Simulation summary

Task: estimate the GFN1-xTB (tight binding) result for fcc platinum.
Answer: elastic constant C11 194.9 GPa, elastic constant C12 194.0 GPa and elastic constant C44 -32.93 GPa
Experimentally, Pt (Fm-3m) has a C11 of 346.7 GPa (cubic, single crystal), a C12 of 251 GPa (cubic, single crystal, 298 K) and a C44 of 77 GPa (extrapolated to 0 K).

Q: What does DFT-PBEsol give for GaBAs2 (P-4m2, tetragonal) (+2% (001) biaxial strain)?
A: The energy relative to the unstrained structure is 7.376 meV atom⁻¹ and the mean biaxial stress (tension positive) is 3.291 GPa.

Q: What does DFT-PBEsol give for RbN3 (P4/mmm) (at 4 GPa) (remark: without LO-TO splitting)?
A: The highest phonon wavenumber at q = 0 (without LO–TO splitting) is 2203 1/cm.
In the lab, RbN3 (I4/mcm) at ambient pressure shows a highest zone-centre phonon of 2008 cm⁻¹ (infrared).

Task: estimate the DFT-PBEsol result for NbSiC2 (P-4m2, tetragonal).
Answer: enthalpy of formation 0.2 eV/atom

Q: What does DFT-PBEsol give for B2AlN3 (I-4m2, tetragonal)?
A: The lowest q = 0 optical phonon frequency ν_opt (minus sign if imaginary) is 330.0 1/cm, the average lattice thermal conductivity at 300 K is 190.6 W m⁻¹ K⁻¹, the lattice thermal conductivity κ_⊥ (normal to c) at 300 K is 220.0 W m⁻¹ K⁻¹ and the Tr(κ_L)/3 at 300 K with zero isotopic mass variance is 203.7 W m⁻¹ K⁻¹.

Task: estimate the DFT-PBEsol result for ordered Sc0.5Ga0.5N (P-4m2, tetragonal).
Answer: G_Hill 51.37 GPa, Hill-averaged Young's modulus 139.3 GPa, elastic constant C11 278.6 GPa, elastic constant C12 69.87 GPa and elastic constant C13 135.4 GPa

Task: estimate the DFT (LDA) result for NbMo (Pm-3m).
Answer: transverse sound velocity v_t of the polycrystalline aggregate 3.026 km/s and Debye temperature derived from elastic moduli 401.8 K
In the lab, Nb0.5Mo0.5 (alloy, bcc, Im-3m) shows a Debye temperature of 380 K (calorimetric).

Task: estimate the DFT-PBEsol result for CdMgTe2 (P3m1).
Answer: bulk modulus B 39 GPa